Simulation summary

Experimentally, LaAl2Ge2 (P-3m1) has a volume of 22.43 Å³/atom (diffraction). When LaAl2Ge2 (P-3m1) is calculated with GGA-PBE, the average volume per atom is 23 Å³/atom.
When SnSi3 (P-4m2) is calculated with r²SCAN, the average volume per atom is 23 Å³/atom.
We ran MACE-MPA-0 (machine-learned potential) on rhombohedral ZnMgSe₂ (No. 166) (-1.2% uniaxial strain parallel to [0001]) and found that its average volume per atom is 20 Å³/atom.
When trigonal Zn₂CdS₃ (No. 156) is calculated with PET-OMAD-S (machine-learned potential), the average volume per atom is 21 Å³/atom.
As measured, Li (Fm-3m) has a volume of 21.35 Å³/atom (diffraction). We ran CHGNet 0.3.0 (machine-learned potential) on Li (Fm-3m) and found that its average volume per atom is 21 Å³/atom.
Measurements on BAs (F-43m) at ambient pressure find a volume of 13.63 Å³/atom (diffraction). We ran GGA-PBE on cubic BAs (under 12 GPa pressure) and found that its average volume per atom is 13 Å³/atom.
As measured, GeTe (Fm-3m) has a volume of 27.27 Å³/atom (diffraction). When α-GeTe is calculated with r²SCAN, the average volume per atom is 28 Å³/atom.
When ThCr2Si2-type Co₂ScSi₂ is calculated with GGA-PBEsol, the average volume per atom is 13 Å³/atom.
We ran PBE+D3 on cubic Rb₄I₃Cl (No. 221) and found that its average volume per atom is 49 Å³/atom.
We ran PET-OMat-S (machine-learned potential) on trigonal Al₂RhIr (No. 156) and found that its average volume per atom is 15 Å³/atom.
Experimentally, InP (F-43m) has a volume of 25.41 Å³/atom (diffraction). We ran GGA-PBEsol on rock-salt InP (No. 225) and found that its average volume per atom is 20 Å³/atom.
When B1 CaSe is calculated with r²SCAN, the average volume per atom is 26 Å³/atom.
When TiTaAl2 (P4/mmm) is calculated with GGA-PBEsol, the average volume per atom is 16 Å³/atom.
Experiment gives Rb2S (Fm-3m) at ambient pressure a volume of 37.31 Å³/atom (diffraction). When antifluorite Rb2S (Fm-3m) (at 6 GPa) is calculated with PET-OMat-S (machine-learned potential), the average volume per atom is 32 Å³/atom.
When LuH2 (Fm-3m) is measured, the volume is 10.62 Å³/atom (diffraction). When fluorite-type LuH2 (Fm-3m) is calculated with GGA-PBE, the average volume per atom is 10 Å³/atom.
Experimentally, AlAgO2 (P63/mmc) has a volume of 11.09 Å³/atom (diffraction). When hexagonal AlAgO₂ (No. 194) is calculated with GGA-PBEsol, the average volume per atom is 11 Å³/atom.
When tetragonal MoSiC₂ (No. 115) is calculated with SevenNet-0 (machine-learned potential), the average volume per atom is 12 Å³/atom.
We ran PET-MAD-S 1.6 (machine-learned potential) on InBPSb (R3m) (+3% biaxial strain in the (0001) plane) and found that its average volume per atom is 23 Å³/atom.
We ran GGA-PBEsol on rhombohedral Sr₂PI (No. 166) and found that its average volume per atom is 33 Å³/atom.
We ran PET-OMat-S (machine-learned potential) on tetragonal AlGa₂ScN₄ (No. 115) and found that its average volume per atom is 12 Å³/atom.
We ran GGA-PBE on tetragonal Al₂GaN₃ (No. 139) (-1.5% isotropic strain within the (100) plane) and found that its average volume per atom is 9 Å³/atom.
Experiment gives C (Fd-3m) at ambient pressure a volume of 5.67 Å³/atom (313 K, diffraction). When diamond (C) (under 5 GPa pressure) is calculated with MEAM (force field), the average volume per atom is 6 Å³/atom.
Measurements on HgCsBr3 (Pm-3m) find a volume of 38.42 Å³/atom (diffraction). When cubic HgCsBr₃ (No. 221) is calculated with r²SCAN (remark: doubtful), the average volume per atom is 35 Å³/atom.
Experimentally, Zr (Im-3m) has a volume of 23.72 Å³/atom (diffraction). We ran GGA-PBEsol on face-centered cubic Zr and found that its average volume per atom is 22 Å³/atom.
We ran GGA-PBE on hexagonal Ta₂AsP (No. 187) and found that its average volume per atom is 17 Å³/atom.
As measured, ZnY (Pm-3m) has a volume of 22.56 Å³/atom (diffraction). When CsCl-type ZnY is calculated with SevenNet-0 (machine-learned potential), the average volume per atom is 23 Å³/atom.
In the lab, unstrained Pt2Si (I4/mmm) shows a volume of 15.49 Å³/atom (diffraction). We ran GGA-PBE on α-Pt₂Si (+1% isotropic strain within the (001) plane) and found that its average volume per atom is 16 Å³/atom.
When trigonal Nb₂B (No. 164) is calculated with GGA-PBEsol, the average volume per atom is 14 Å³/atom.
When GaSb (under 0.5 GPa pressure) is calculated with r²SCAN, the average volume per atom is 28 Å³/atom.
We ran LDA on Ti2ZrC3 (I4/mmm) and found that its average volume per atom is 11 Å³/atom.
We ran LDA on tetragonal Ti₂HfC₃ (No. 139) and found that its average volume per atom is 11 Å³/atom.
We ran PET-OMAD-S (machine-learned potential) on AlNb₂C MAX phase (No. 194) (under 6 GPa pressure) and found that its average volume per atom is 14 Å³/atom.